Simulation summary

Within HSEsol, cubic AsBeNa [F-43m] is found to have a ΔHf of -0.17 eV per atom.
Experiment gives AuCd (phase not stated) a formation enthalpy of -9.28 kcal/mol, or -0.201 eV/atom (298.15 K). Within r2SCAN meta-GGA, AuCd [Fm-3m] is found to have a ΔHf of -0.07 eV per atom.
MgBeF4 [I-4] was studied in r2SCAN+rVV10, where its net spin moment equals 0.00 Bohr magnetons per atom.
monoclinic HfS3Tl2 [P21/m] was studied in r2SCAN+rVV10, where its ΔHf equals -1.17 eV per atom.
tetragonal MnPt2Rh [P4/mmm] was studied in r2SCAN meta-GGA, where its D_calc equals 15.65 g/cc, its formation energy ΔEcp relative to the most competing phases equals 10 meV/atom, its atomization energy per atom equals 5.45 eV per atom and its DOS at the Fermi level equals 0.76 per eV per atom.
monoclinic Na2O3Sb [C2/m] was studied in r2SCAN meta-GGA, where its net spin moment equals 0.00 Bohr magnetons per atom.
orthorhombic BrH2O2Sc [Pna21] was studied in r2SCAN+rVV10, where its ΔHf equals -2.08 eV per atom.
orthorhombic O4Rb5Tl [P21212] was studied in r2SCAN meta-GGA, where its mean atomic volume equals 23.9 Å³ per atom.
Cu3S2 [Im-3] was studied in r2SCAN meta-GGA, where its mean atomic volume equals 15.5 Å³ per atom.
Experiment gives Li3BO3 (P21/c) a volume of 8.74 Å³/atom (diffraction). Li3BO3 [R3m] was studied in PBE0, where its mean atomic volume equals 8.8 Å³ per atom.
Within r2SCAN meta-GGA, hexagonal INaO6Ra2 [P63/mmc] is found to have a ΔHf of -1.77 eV per atom.
Within r2SCAN meta-GGA, orthorhombic NaScSe2 [Cmmm] is found to have a D_calc of 4.13 g/cc, a formation energy ΔEcp relative to the most competing phases of 34 meV/atom and an atomization energy per atom of 4.35 eV per atom.
rhombohedral Al3F12H6KO2 [R-3m] was studied in r2SCAN+rVV10, where its ΔHf equals -2.77 eV per atom.
triclinic K4S10Sn2Zr3 [P-1] was studied in r2SCAN+rVV10, where its mean atomic volume equals 25.4 Å³ per atom.
TlBO3 [R-3c] was studied in DFT (PBE), where its mean atomic volume equals 12.0 Å³ per atom.
Within r2SCAN meta-GGA, rhombohedral NaNbO6Te [R3] is found to have a D_calc of 5.08 g/cc, a formation energy ΔEcp relative to the most competing phases of 10 meV/atom and an atomization energy per atom of 4.94 eV per atom.
A-type O3Pr2 [P-3m1] was studied in DFT (PBEsol), where its energy to promote an f electron to empty band states (Hubbard-I limit) equals 4.7 eV.
Within r2SCAN meta-GGA, tetragonal Hf3Ir11Ni4Ti2 [P4/mmm] is found to have a formation energy ΔEcp relative to the most competing phases of 5 meV/atom and a DOS at the Fermi level of 0.57 per eV per atom.
Within r2SCAN+D4, triclinic Br3ClO3S2 [P-1] is found to have a calculated lowest direct bandgap of 2.69 eV.
triclinic F7InRbTl3 [P1] was studied in HSE06 hybrid DFT, where its calculated VBM–CBM gap equals 4.96 eV.
Within r2SCAN meta-GGA, Ba3CdNb2O9 [P-3m1] is found to have a mean atomic volume of 14.6 Å³ per atom.
When Mn2O3 (ζ, perovskite, P-1) is measured, the band gap is 0.45 eV (direct). Within r2SCAN+U, Mn2O3 [C2/c] is found to have a calculated lowest direct bandgap of 0.36 eV.
Within r2SCAN meta-GGA, hexagonal Hf2Ni2Sn [P63/mmc] is found to have a mean atomic volume of 18.3 Å³ per atom.
Cu3AsS4 [Pmn21] was studied in r2SCAN meta-GGA, where its first-step O2 uptake by mass equals 12.2 %.